Simulation summary

Formula; Symmetry; Case; Functional; Remark; Result; experiment
Pb4S3SnTe2; I4mm, tetragonal; -; LDA; -; "unit-cell parameter a 4.301 angstrom; cell length c 30.18 angstrom; theoretical density 7.726 g/cm^3; mean nearest-neighbour (NN) spacing 2.885 angstrom; min. Pb–1NN distance 2.824 angstrom; maximum distance from Pb to its first-shell neighbors 3.385 angstrom"; -
MoSeTe; R3m, rhombohedral; -; LDA (VWN); -; hole effective mass mh* harmonically averaged over directions 1.062 mₑ; -
ordered Hf0.5Zr0.5O2; Pc, monoclinic; (001) biaxial strain, ε = +0.8%; HSE06@PBE; -; theoretical Eg 5.84 eV; -
Ga2LaO6Y; P4/mmm, tetragonal; external pressure of 3 GPa; PBE; -; "unit-cell parameter a 5.457 angstrom; cell length c 3.850 angstrom; theoretical density 6.711 g/cm^3; mean nearest-neighbour (NN) spacing 2.084 angstrom; min. Ga–1NN distance 1.925 angstrom; maximum distance from Ga to its first-shell neighbors 1.930 angstrom"; -
NbSi6Ta2; C222, orthorhombic; +1.6% equibiaxial strain in (100), other strain components zero; PET-OMat-S (machine-learned potential); -; "energy relative to the unstrained structure 10.42 meV/atom; half-trace of the in-plane stress tensor (compression negative) 6.803 GPa"; -
hcp Co; P63/mmc; -3% biaxial strain in the (0001) plane; PBE; -; V/N 10.3 Å³ per atom; unstrained Co (P63/mmc): volume = 11.08 Å³/atom (diffraction)
CuZr; Cm; -0.5% biaxial strain in the (001) plane; r2SCAN; -; "density of states within about 0.2 eV of the Fermi energy 0.885 states/eV per atom; energy relative to the unstrained structure 0.475 meV/atom; half-trace of the in-plane stress tensor (compression negative) -0.771 GPa"; -
ordered Hf0.25Ti0.75N; Cmmm, orthorhombic; -; LDA; -; density of states within about 0.2 eV of the Fermi energy 0.406 states/eV per atom; -
Cu; Fm-3m, cubic; -; WC; -; "Fermi-level density of states 0.286 states/eV per atom; average Fermi velocity 11.37 10⁵ m/s; elastic constant C11 202.0 GPa; elastic constant C12 153.6 GPa"; C11 = 168.4 GPa (cubic, single crystal, 298 K), C12 = 123 GPa (fcc, single crystal, 298 K)
NiPt; R-3m, rhombohedral; +4.5% shear deformation between [0001] and [11-20]; PBE; -; "mean nearest-neighbour (NN) spacing 2.592 angstrom; min. Ni–1NN distance 2.592 angstrom; maximum distance from Ni to its first-shell neighbors 2.715 angstrom"; -
α-AlF3; R-3c; -; PBEsol; without LO-TO splitting; highest Γ-point phonon frequency 694 cm^-1; -
Nd2Ni7Si4; Pmn2_1, orthorhombic; -; PBE; -; V/N 14.4 Å³ per atom; -
ordered Sn0.5Ge0.5; P6_3/mmc, hexagonal; -; r2SCAN; -; "density of states within about 0.2 eV of the Fermi energy 0.496 states/eV per atom; average Fermi velocity 10.17 10⁵ m/s"; -
AuGaAl2Sb4; Cm; -; LDA; -; density of states within about 0.2 eV of the Fermi energy 0.396 states/eV per atom; -
MgZnO2; P-6m2; -2.25% biaxial strain in the (10-10) plane; r²SCAN+D3(BJ); -; CBM effective mass 0.28 mₑ; -
HfNbO4; P-4m2; -; PBE; doubtful: it includes the strain energy of another functional's geometry; enthalpy of formation -2.84 eV atom⁻¹; -
La2Ti2O7; Cmc21; -; rev-vdW-DF2; -; theoretical minimum direct energy gap 2.980 eV; La2Ti2O7 (monoclinic perovskite, P21): band gap = 3.8 eV
HfTe4W; -; isolated sheet, strained +0.5% along both in-plane axes; PBE; -; "energy relative to the unstrained structure 0.511 meV/atom; mean normal membrane stress (tension positive) 0.435 N/m"; -
AlMoTiW; F-43m, cubic; -; SevenNet-l3i5 (machine-learned potential); -; V/N 15.7 Å³ per atom; -
PbSSeZn; P3m1, trigonal; -; PBEsol; -; CBM effective mass 0.36 mₑ; -
PbSe3Zr; R3m, rhombohedral; -; optB88-vdW; -; V/N 28.8 Å³ per atom; -
Mo3W4; Fmmm, orthorhombic; (001) biaxial strain, ε = +1%; EAM (force field); -; V/N 16.0 Å³ per atom; -
Fe3NiB4; Cm; +1% uniaxial strain along [100], other dimensions held; PBE; -; "density of states within about 0.2 eV of the Fermi energy 0.634 states/eV per atom; spin polarisation in the vicinity of the Fermi level -20.54 %; largest on-site spin moment 1.125 μ_B; energy relative to the unstrained structure 0.947 meV/atom; uniaxial stress σ (positive in tension) 3.742 GPa"; -
BaLaAlO4; I4mm; -; PBEsol; -; V/N 13.3 Å³ per atom; -
CdSe3Te3Zn5; P3m1, trigonal; -; PET-OMAD-S+D3(BJ) (machine-learned potential); -; "VRH shear modulus G 21.20 GPa; modulus of elasticity (Hill average) 56.58 GPa; elastic constant C11 84.08 GPa; elastic constant C12 44.36 GPa; elastic constant C13 36.32 GPa; elastic constant C33 112.2 GPa"; -
Hf3S4Se2; P-3m1, trigonal; (0001) biaxial strain, ε = +2%; SevenNet-0+D3(BJ) (machine-learned potential); -; minimum optical phonon frequency ω_min at the Γ point (imaginary modes negative) 21.75 cm^-1; -
WMoS4; -; sheet, +1% uniaxial strain in its plane, at right angles to a shortest lattice vector; r2SCAN; -; "hole effective mass mh* harmonically averaged over directions 2.322 mₑ; energy relative to the unstrained structure 1.196 meV/atom; 2D uniaxial stress σ (positive in tension) 1.369 N/m"; -
ordered Ga0.5Al0.5N; P3m1, trigonal; (0001) biaxial strain, ε = -1.5%; PBEsol; -; CBM effective mass 0.25 mₑ; -
HfO6Pb2Zr; P4mm, tetragonal; -; HSE06@PBE; -; theoretical minimum direct energy gap 3.700 eV; -
Se5S; P1; -; r²SCAN+D3(BJ); -; CBM effective mass 0.27 mₑ; -
CoPt2Si6; Immm; -; MACE-MPA-0 (machine-learned potential); -; V/N 15.2 Å³ per atom; -
NiAl; R-3m; -; LDA; -; "density of states within about 0.2 eV of the Fermi energy 0.366 states/eV per atom; average Fermi velocity 6.669 10⁵ m/s"; -